DFT results

We ran HSE06 on η-AuSn4 (space group Ccce) (-1.6% uniaxial strain along [001]) and found that its volume is 25.2 Å³ per atom. In experiments on unstrained AuSn4 (Aea2), the volume is 24.84 Å³/atom (diffraction). When alpha-PbO2-type GeO2 (space group Pbcn) (-1.5% biaxial strain in the (001) plane) is calculated with r2SCAN, the static permittivity is 12.3. In experiments on unstrained GeO2 (phase not stated), the static permittivity is 7.44 (in the basal plane, 298 K, infrared). When MgTi2O4 (space group Fd-3m) (-1% uniaxial strain along [001]) is calculated with r2SCAN-L, the volume is 10.8 Å³ per atom. When tungsten (space group Pm-3n) is calculated with MACE-MPA-0 (machine-learned potential) (remark: without LO-TO splitting), the top optical phonon is 186 cm⁻¹.